Simulation summary

PBE gives HgPb₂Se₃ [P-3m1, no. 164] (under 6 GPa pressure) a volume of 25.4 Å³ per atom.
MACE-MPA-0 (machine-learned potential) gives AgAl₂CuSc₄ [P4/mmm, no. 123] (under biaxial strain of -1% in the (001) plane) a volume of 19.2 Å³ per atom.
PBEsol predicts that Sb [Pm-3m] has a volume of 28.7 Å³ per atom. In experiments on Sb (Pm-3m), the volume is 31.55 Å³/atom (diffraction).
MACE-MPA-0 (machine-learned potential) gives AgAu₇Ni₅Sb₃ [Amm2, no. 38] a volume of 17.2 Å³ per atom.
PBE predicts that ordered AlP₀.₃₇₅As₀.₆₂₅ [Cm, no. 8] (Cm chemical order, 33% hetero-pairs) has a volume of 22.5 Å³ per atom.
r2SCAN gives SiGe [P-6m2] (-1% biaxial strain in the (10-10) plane) a volume of 21.0 Å³ per atom.
SevenNet-l3i5 (machine-learned potential) predicts that FeMoP₂ [P-3m1, no. 164] has a volume of 13.6 Å³ per atom.
PET-MAD-S 1.6 (machine-learned potential) predicts that ordered Y₃Sc₀.₅Al₀.₅N₄ [P2/m, no. 10] has a volume of 13.5 Å³ per atom.
PBE gives AsLi₂NbO₆ [R3, no. 146] a volume of 10.7 Å³ per atom.
PBEsol gives MnAs [P63/mmc] a volume of 14.8 Å³ per atom. Experiment gives MnAs (Pnma) a volume of 16.73 Å³/atom (diffraction).
rev-vdW-DF2 predicts that rock-salt CaSe [Fm-3m, no. 225] has a volume of 25.9 Å³ per atom.
PBE predicts that anti-NiAs-type NNb has a volume of 10.7 Å³ per atom. Experiment gives NNb (P63/mmc) a volume of 10.55 Å³/atom (diffraction).